Measurements on PbS (Fm-3m) find a volume of 25.91 Å³/atom (150 K, diffraction). With DFT (PBEsol), we obtain for galena (lead sulfide) in #225 a cell volume per atom of 25.8 Å^3/atom.
Calculations on Ga4Pb in I4/m with PET-OMat-S (machine-learned potential) (remark: without LO-TO splitting) yield a highest Γ-point phonon frequency of 146 cm-1.
Calculations on CdMgZn3STe4 in Cm with DFT (PBEsol) yield a heat of formation of -0.53 eV/atom.
Calculations on Mg2Cd2HgS5 in Imm2 with HSE06 hybrid DFT yield a calculated lowest direct bandgap of 2.517 eV.
With SevenNet-l3i5 (machine-learned potential), we obtain for Zr2N2O in #139 (biaxially strained by +1.6% in the (001) plane, cell otherwise fixed) a strain-induced change in total energy of 8.131 meV atom⁻¹ and an average in-plane stress (tensile positive) of 4.334 GPa.
Calculations on SnNi3N in #221 ((111) in-plane biaxial strain of -1.5%) with DFT (PBEsol) yield a lowest optical-branch frequency at the BZ center (negative for an imaginary mode) of -58.38 cm-1.
With r2SCAN+rVV10, we obtain for Ba2NiAgAs2 in P-6m2 a heat of formation of -0.83 eV/atom.
With MS0, we obtain for LaNaSe2 in #166 a calculated lowest direct bandgap of 3.106 eV.
Calculations on MgTiCuZn in F-43m (+3% biaxial strain in the (110) plane) with SevenNet-l3i5 (machine-learned potential) yield a cell volume per atom of 16.1 Å^3/atom.
With HSE06 hybrid DFT, we obtain for CoLuSi in #129 a cell volume per atom of 16.4 Å^3/atom.
With DFT (PBEsol), we obtain for RbCsGeBr2Cl2 in #107 an elastic Debye temperature θ_D of 149.0 K.
Measurements on unstrained CdSe (P63mc) find a volume of 28.05 Å³/atom (diffraction). With PET-OMat-S (machine-learned potential), we obtain for CdSe in Fm-3m (+2% biaxial strain in the (001) plane) a cell volume per atom of 24.4 Å^3/atom.
With DFT (PBEsol), we obtain for SrLiN in I4mm a calculated lowest direct bandgap of 1.312 eV.
Calculations on BaAsBS4 in #12 with WC yield a m_e* of 0.64 m₀.
Calculations on Zn3HgCd2Se6 in #156 with PET-OMat-S (machine-learned potential) (remark: without LO-TO splitting) yield a highest Γ-point phonon frequency of 218 cm-1.
Calculations on GaAl2As3 in P3m1 (-2% biaxial strain in the (10-10) plane) with HLE16 yield a calculated electronic band gap of 1.53 eV.
With BEEF-vdW, we obtain for AuK4Cl3 in #221 a bulk modulus B of 15 GPa.
With AFQMC, we obtain for Mg3LiTlO4 in #8 a cohesive energy E_c of 4.471 eV/atom.
With PBEsol+DMFT, we obtain for W4TaMo in #65 a long-time d-shell moment in the paramagnet (maximum over sites) of 0.052 μB, a largest instantaneous d-shell moment m_inst of 1.727 μB and a quasiparticle mass enhancement factor m*/m_b of 1.016.
Calculations on SnMnLi2Se4 in #82 ((001) in-plane biaxial strain of +3%) with r2SCAN meta-GGA yield a maximum zone-centre phonon frequency ω_max of the modelled cell of 336.0 cm-1, a maximum local spin moment of 4.424 μB, a strain-induced change in total energy of 4.011 meV atom⁻¹ and an average in-plane stress (tensile positive) of 0.805 GPa.
Calculations on Ga2FeTe4 in #111 (uniaxially strained by -2.4% along [001]) with r2SCAN meta-GGA (remark: not the ground state) yield a cell length a of 5.959 Å, a unit-cell edge length c of 6.001 Å, a D_calc of 5.500 g cm⁻³, a mean nearest-neighbour distance of 2.628 Å, a shortest center-to-vertex distance in the Ga coordination polyhedron of 2.647 Å and a first-shell Ga bond distance (max.) of 2.647 Å.
With r2SCAN meta-GGA, we obtain for PbCs2ClI2Br3 in #42 a cell volume per atom of 40.2 Å^3/atom.
Calculations on ordered TaGe0.75Sn0.25 in #160 with DFT (PBEsol) (remark: doubtful: the cell is unstable against strain in DFT) yield an elastic stiffness constant C11 of 167.5 GPa, an elastic stiffness constant C12 of 171.5 GPa, an elastic stiffness constant C13 of 61.60 GPa, an elastic stiffness constant C33 of 127.2 GPa and an elastic stiffness constant C44 of 9.16 GPa.
With vdW-DF3-opt1, we obtain for Cd2SiS4 in I-42m (+2% uniaxial strain along [100]) a strain-induced change in total energy of 0.824 meV atom⁻¹ and a longitudinal stress in uniaxial tension (+) or compression (−) of 0.563 GPa.
With r2SCAN meta-GGA, we obtain for ordered Ga0.25Al0.75N in #115 ((100) in-plane biaxial strain of -1%) (remark: without LO-TO splitting) a highest Γ-point phonon frequency of 850 cm-1.
With r2SCAN meta-GGA, we obtain for IrSbAs in P21/c a bulk modulus B of 151 GPa.
With DFT (PBEsol), we obtain for Pt3SiGe4 in #160 a lowest optical-branch frequency at the BZ center (negative for an imaginary mode) of 34.49 cm-1.
With r2SCAN meta-GGA, we obtain for NaIrF6 in R-3m a maximum local spin moment of 1.055 μB.
With HSE06 hybrid DFT, we obtain for Zr2PdAs3 in P-4m2 a density of states within about 0.2 eV of the Fermi energy of 0.315 states/eV per atom.
Calculations on La4SnS3 in I4/mmm with DFT-LDA yield a density of states within about 0.4 eV of the Fermi energy of 0.487 states/eV per atom.
Calculations on Ag2CdSnS4 in I-42m with MS0 yield a cell volume per atom of 24.7 Å^3/atom.
With DFT (PBEsol), we obtain for AlCa2C4 in #139 a cell volume per atom of 13.8 Å^3/atom.